First-principles data

orthorhombic silicon monoselenide (SiSe) in Pnma, no. 62; r²SCAN+rVV10; cell volume per atom: 22.1 Å3/atom
α-quartz germania; r2SCAN; cell volume per atom: 13.6 Å3/atom; vs experiment: volume 13.53 Å³/atom (diffraction)
orthorhombic CuZn3InS5 in C222_1, no. 20; r²SCAN+rVV10; cell volume per atom: 20.0 Å3/atom
AuAsS in P21; r²SCAN+rVV10; cell volume per atom: 22.5 Å3/atom
orthorhombic Sc3GeSe2 in Immm, no. 71; r2SCAN; cell volume per atom: 20.6 Å3/atom
BaThN2 in P63/mmc; PBEsol; cell volume per atom: 19.1 Å3/atom
tetragonal BaAg2GeS4 in I-42m, no. 121; r²SCAN+rVV10; cell volume per atom: 23.2 Å3/atom; vs experiment: volume 23.36 Å³/atom (diffraction)
cubic LiPtAl2 in Fm-3m, no. 225; r2SCAN; cell volume per atom: 13.8 Å3/atom; vs experiment: volume 13.44 Å³/atom (diffraction)